AgAlSeS [P-4], 2 + 2 superlattice; PET-OMAD-S (machine-learned potential); modulus of rigidity (Hill average) 17.89 GPa; E_Hill 49.09 GPa
tetragonal Mg3SSe2 [I-4m2, No. 119]; PET-OMat-S (machine-learned potential); modulus of rigidity (Hill average) 16.45 GPa; E_Hill 44.29 GPa; second-order elastic constant C11 75.21 GPa; second-order elastic constant C12 27.63 GPa; second-order elastic constant C13 41.40 GPa; second-order elastic constant C33 60.26 GPa
zinc-blende GaAs; GGA-PBE; modulus of rigidity (Hill average) 40.72 GPa; E_Hill 99.91 GPa; second-order elastic constant C11 99.49 GPa; second-order elastic constant C12 41.70 GPa; second-order elastic constant C44 51.24 GPa; Poisson's ratio from the Hill-averaged bulk and shear moduli 0.227 [measured: shear modulus 46.6 GPa, Young's modulus 120 GPa (zincblende), C11 118.8 GPa (single crystal, 300 K), C12 53.4 GPa (300 K), C44 59.4 GPa (zinc blende, 300 K), Poisson's ratio 0.24]
trigonal Al3SbAs2 [P3m1, No. 156]; PET-OMAD-S (machine-learned potential); modulus of rigidity (Hill average) 32.62 GPa; E_Hill 82.97 GPa; second-order elastic constant C11 107.6 GPa; second-order elastic constant C12 38.31 GPa; second-order elastic constant C13 32.98 GPa; second-order elastic constant C33 121.4 GPa
In3PAs2 [Imm2]; PBE+D3 (remark: doubtful); modulus of rigidity (Hill average) 26.05 GPa; E_Hill 67.44 GPa; Poisson's ratio from the Hill-averaged bulk and shear moduli 0.295; Vickers hardness (empirical model) 3.933 GPa; longitudinal sound speed in the polycrystalline material 4.162 km/s; isotropic aggregate V_S 2.246 km/s
orthorhombic In2Al2SbAs2P [Pmm2, No. 25], superlattice period 1 + 1; SevenNet-0 (machine-learned potential); modulus of rigidity (Hill average) 21.72 GPa; E_Hill 57.57 GPa
hexagonal KSnSb [P63mc, No. 186]; r²SCAN; modulus of rigidity (Hill average) 14.93 GPa; E_Hill 37.06 GPa; second-order elastic constant C11 49.27 GPa; second-order elastic constant C12 15.32 GPa; second-order elastic constant C13 14.08 GPa; second-order elastic constant C33 33.31 GPa
monoclinic Li2Cu2TiS4 [Cm, No. 8], superlattice period 2 + 2; GGA-PBE; modulus of rigidity (Hill average) 22.73 GPa; E_Hill 58.34 GPa; Poisson's ratio from the Hill-averaged bulk and shear moduli 0.283; longitudinal sound speed in the polycrystalline material 4.937 km/s; isotropic aggregate V_S 2.715 km/s; Debye temperature from elastic constants 337.8 K
rhombohedral ordered Ta1.5Nb1.5Sb [R32, No. 155], superlattice period 1 + 1; PET-OMat-S (machine-learned potential); modulus of rigidity (Hill average) 66.78 GPa; E_Hill 176.6 GPa; highest phonon frequency at q = 0 for the cell used in the calculation 225.2 cm⁻¹
orthorhombic PtPdGe2 [Pmn21, No. 31]; SevenNet-l3i5 (machine-learned potential); modulus of rigidity (Hill average) 24.76 GPa; E_Hill 69.53 GPa; highest phonon frequency at q = 0 for the cell used in the calculation 210.5 cm⁻¹
In2Al2PNSb2 [P3m1], 1 + 1 superlattice; SevenNet-0 (machine-learned potential); modulus of rigidity (Hill average) 10.35 GPa; E_Hill 29.09 GPa; second-order elastic constant C11 63.91 GPa; second-order elastic constant C12 50.71 GPa; second-order elastic constant C13 36.06 GPa; second-order elastic constant C33 86.45 GPa
Sc2Ta2AuAg [Cm]; SevenNet-0 (machine-learned potential); modulus of rigidity (Hill average) 29.78 GPa; E_Hill 82.35 GPa; highest phonon frequency at q = 0 for the cell used in the calculation 227.1 cm⁻¹
monoclinic CaMgCd2Cl8 [P21/m, No. 11], superlattice period 2 + 2; SevenNet-0+D3(BJ) (machine-learned potential); modulus of rigidity (Hill average) 10.23 GPa; E_Hill 26.27 GPa
tetragonal Cd2MgZnO4 [P-4m2, No. 115], superlattice period 1 + 1; MACE-MPA-0 (machine-learned potential); modulus of rigidity (Hill average) 28.28 GPa; E_Hill 77.69 GPa; second-order elastic constant C11 157.0 GPa; second-order elastic constant C12 56.13 GPa; second-order elastic constant C13 92.77 GPa; second-order elastic constant C33 124.4 GPa
monoclinic Cd3SSeTe [Cm, No. 8]; PET-OMat-S (machine-learned potential); modulus of rigidity (Hill average) 15.14 GPa; E_Hill 40.68 GPa; highest phonon frequency at q = 0 for the cell used in the calculation 248.5 cm⁻¹
orthorhombic Ti2TaVMo2 [Imm2, No. 44], superlattice period 1 + 1; PET-OMAD-S (machine-learned potential); modulus of rigidity (Hill average) 51.30 GPa; E_Hill 139.9 GPa; highest phonon frequency at q = 0 for the cell used in the calculation 417.9 cm⁻¹; Poisson's ratio from the Hill-averaged bulk and shear moduli 0.363; longitudinal sound speed in the polycrystalline material 5.152 km/s; isotropic aggregate V_S 2.386 km/s
monoclinic Cd2Pb2SSeTe2 [Pm, No. 6], superlattice period 1 + 1; MACE-MPA-0 (machine-learned potential); modulus of rigidity (Hill average) 8.42 GPa; E_Hill 20.96 GPa; highest phonon frequency at q = 0 for the cell used in the calculation 252.5 cm⁻¹
tetragonal Cu2OS [P-4m2, No. 115]; MACE-MPA-0 (machine-learned potential); modulus of rigidity (Hill average) 13.43 GPa; E_Hill 38.51 GPa; highest phonon frequency at q = 0 for the cell used in the calculation 412.2 cm⁻¹; Poisson's ratio from the Hill-averaged bulk and shear moduli 0.434; longitudinal sound speed in the polycrystalline material 4.689 km/s; isotropic aggregate V_S 1.605 km/s
monoclinic HfNbO4 [P21, No. 4]; MACE-MPA-0 (machine-learned potential); modulus of rigidity (Hill average) 66.61 GPa; E_Hill 179.4 GPa; highest phonon frequency at q = 0 for the cell used in the calculation 659.8 cm⁻¹; Poisson's ratio from the Hill-averaged bulk and shear moduli 0.346; longitudinal sound speed in the polycrystalline material 5.919 km/s; isotropic aggregate V_S 2.869 km/s
SrCaCo2O4 [P4/mmm], 1 + 1 superlattice; rigid-ion Morse (force field) (remark: doubtful: it relaxed to a cell whose proportions differ from the given one's by over 8%); modulus of rigidity (Hill average) 45.36 GPa; E_Hill 118.3 GPa; second-order elastic constant C11 229.9 GPa; second-order elastic constant C12 131.4 GPa; second-order elastic constant C13 21.72 GPa; second-order elastic constant C33 154.1 GPa
hexagonal Li2Ag3Au3 [P-6m2, No. 187], superlattice period 1 + 1; PET-MAD-S 1.6 (machine-learned potential); modulus of rigidity (Hill average) 21.09 GPa; E_Hill 58.43 GPa; highest phonon frequency at q = 0 for the cell used in the calculation 304.3 cm⁻¹; Poisson's ratio from the Hill-averaged bulk and shear moduli 0.385; longitudinal sound speed in the polycrystalline material 3.107 km/s; isotropic aggregate V_S 1.344 km/s
LaThAg4 [P6/mmm], 2 + 2 superlattice; PET-OMat-S (machine-learned potential); modulus of rigidity (Hill average) 23.23 GPa; E_Hill 62.17 GPa; second-order elastic constant C11 116.3 GPa; second-order elastic constant C12 66.96 GPa; second-order elastic constant C13 42.77 GPa; second-order elastic constant C33 70.66 GPa
trigonal Hg4TeSSe2 [P3m1, No. 156], superlattice period 1 + 1; GGA-PBEsol (remark: doubtful); modulus of rigidity (Hill average) 11.87 GPa; E_Hill 32.97 GPa; second-order elastic constant C11 64.20 GPa; second-order elastic constant C12 46.75 GPa; second-order elastic constant C13 35.26 GPa; second-order elastic constant C33 81.53 GPa
tetragonal ordered InP0.5As0.5 [P-4m2, No. 115]; GFN1-xTB (tight binding); modulus of rigidity (Hill average) 18.64 GPa; E_Hill 50.72 GPa; second-order elastic constant C11 90.83 GPa; second-order elastic constant C12 39.57 GPa; second-order elastic constant C13 51.67 GPa; second-order elastic constant C33 76.98 GPa